First-principles data

formula & symmetry & case & method & remark & result & expt. \\
\hline
tetragonal YUO4 & P4/mmm & - & MGGAC & - & largest spin moment on one atom 1.140 μB & - \\
cubic NpGa3 & Pm-3m & - & PBEsol & - & largest spin moment on one atom 3.483 μB & ordered moment = 1.56 μB (polycrystal, for Np, 237Np Mössbauer hyperfine field) \\
MnAl2TiO6 & R3 & -0.5% biaxial strain in the (0001) plane & PBEsol & not the ground state & largest spin moment on one atom 4.016 μB; energy relative to the unstrained cell 0.691 meV/atom; mean in-plane stress, positive in tension -2.370 GPa & - \\
monoclinic C10H24N2NiO6 & C2 & 4 GPa & HISS & - & largest spin moment on one atom 1.754 μB & - \\